First-principles data

SrYPt$_{2}$ (Amm2, orthorhombic)
functional: PBEsol
DOS near E$_{F}$ (about ±0.2 eV): 0.468 states/eV per atom
mean magnitude of the group velocity on the Fermi surface: 4.967 10⁵ m/s
shear modulus (VRH average): 29.58 GPa
Young's modulus (Voigt–Reuss–Hill average): 78.28 GPa
Drude plasma energy ħω_p averaged over directions: 3.998 eV
directionally averaged resistivity–mean free path product: 18.45 10⁻¹⁶ Ω m²

LaYO$_{3}$ (lanthanum yttrium oxide) (P$\bar{3}$m1, trigonal)
functional: evGW@r2SCAN
computed E$_{g}$: 6.23 eV

AlHf$_{4}$N$_{4}$ (I4/m, tetragonal), at 16 GPa
functional: r²SCAN
DOS near E$_{F}$ (about ±0.2 eV): 0.374 states/eV per atom

NaSnP (P63mc)
functional: r2SCAN+D3(BJ)
ρ: 3.851 g/cm^3
mean nearest-neighbor separation: 2.702 angstrom
lattice parameter a: 3.880 angstrom
lattice constant c: 11.42 angstrom
average P-site bond length (3 nearest neighbors): 2.596 angstrom
observed: a = 3.882, c = 11.68 Å (298 K, powder XRD)